Compound & Symmetry & Case & Theory & Remark & Result & measured \\
\hline
CoGa & Pm-3m & on the lattice of RuGa & DFT-PBE & - & density of states within about 0.2 eV of the Fermi level 0.707 states/eV per atom; mean Fermi velocity 3.169 10⁵ m/s; spin polarisation near the Fermi level 37.71 %; largest spin moment on one atom 0.373 μB; Drude plasma energy (mean over directions) 4.341 eV; resistivity times mean free path, ρλ (mean over directions) 10.49 10⁻¹⁶ Ω m² & - \\
zinc-blende BP & F-43m & -4.5% uniaxial strain along [111], other dimensions held & PET-OMat-S (machine-learned potential) & - & energy relative to the unstrained cell 30.46 meV/atom; uniaxial stress, positive in tension -19.02 GPa & - \\
Sn3Si & No. 187 & - & DFT-r2SCAN & - & energy of formation 0.12 eV/atom & - \\
Tl3VSe4 & No. 217 & biaxial ε_∥ = -1.5%, (001) plane & PET-MAD-S 1.6 (machine-learned potential) & - & volume 29.5 Å³/atom & - \\
Cu2SnO4 & Pbam & - & DFT-PBEsol & - & energy of formation -0.96 eV/atom & - \\
Ni2Ti2As3F3 & R3 & - & DFT-PBEsol & doubtful: it includes the strain energy of another functional's geometry & energy of formation -1.15 eV/atom & - \\
Cs2O & No. 166 & biaxial ε_∥ = -3%, (0001) plane & DFT-PBE & - & volume 37.7 Å³/atom & unstrained Cs2O (R-3m): volume = 33.10 Å³/atom (diffraction) \\
TiNbSiGe & No. 25 & +2% (001) biaxial strain, out-of-plane dimension fixed & r2SCAN+rVV10 & - & density of states within about 0.2 eV of the Fermi level 0.513 states/eV per atom & - \\
WMoSe4 & No. 31 & - & PET-OMat-S (machine-learned potential) & doubtful: it includes the strain energy of another functional's geometry & energy of formation -0.48 eV/atom & - \\
Ti8CN3 & No. 21 & +3.6% (001) biaxial strain, out-of-plane dimension fixed & DFT (LDA) & - & density of states within about 0.4 eV of the Fermi level 0.533 states/eV per atom; energy relative to the unstrained cell 39.60 meV/atom; mean in-plane stress, positive in tension 13.32 GPa & - \\
rocksalt SiC & - & - & DFT-PBE & - & energy of formation 0.47 eV/atom & SiC (β, cubic, F-43m): formation enthalpy = -65.3 kJ/mol (298 K) \\
GeSi2C2Sn & No. 156 & +0.8% axial strain in the [11-20] direction & DFT-PBEsol & - & mean transverse strain -0.206 % & - \\
AlB5N3P3 & Cm & -2.4% biaxial strain in the (001) plane, other dimensions held & DFT (LDA) & - & calculated band gap 0.17 eV & - \\
ZnF2 & No. 180 & - & PBEsol+D3 & - & hole mass (harmonic mean over directions) 2.116 m_e & - \\
Sr2PbZrO6 & No. 123 & - & DFT-PBEsol & - & energy of formation -2.53 eV/atom & - \\
beta-GeTe & - & - & DFT-PBE & - & calculated smallest direct gap 0.364 eV & - \\
CaFeSi2O6 & C2/c & no spin & DFT-PBE & doubtful: it includes the strain energy of another functional's geometry & energy relative to the ferromagnetic start 1337 meV per Fe atom & - \\
TaMo2Cu2Al6 & No. 8 & biaxial ε_∥ = -1.6%, (001) plane & DFT-PBE & - & density of states within about 0.4 eV of the Fermi level 0.492 states/eV per atom; energy relative to the unstrained cell 5.192 meV/atom; mean in-plane stress, positive in tension -3.335 GPa & - \\
NiSbS4 & No. 10 & - & PET-OMat-S (machine-learned potential) & doubtful: it relaxed to a cell whose proportions differ from the given one's by over 8%; without LO-TO splitting & top optical phonon 322 cm-1 & - \\
Ba2ScMn3O8 & No. 123 & - & PBE+U & - & volume 12.8 Å³/atom & - \\
cubic perovskite LaAlO3 & - & +1.6% axial strain in the [111] direction & HSE06@PBE & - & calculated smallest direct gap 5.269 eV & unstrained LaAlO3 (perovskite, R-3c): band gap = 5.6 eV \\
MnBSbO5 & No. 152 & - & DFT-r2SCAN & - & largest spin moment on one atom 4.580 μB & - \\
CdZnO2 & No. 156 & -1% axial strain in the [0001] direction & SevenNet-l3i5 (machine-learned potential) & without LO-TO splitting & top optical phonon 525 cm-1 & - \\
Pb2TiZrO6 & P4/mmm & - & DFT-HSE06 & - & calculated smallest direct gap 3.341 eV & - \\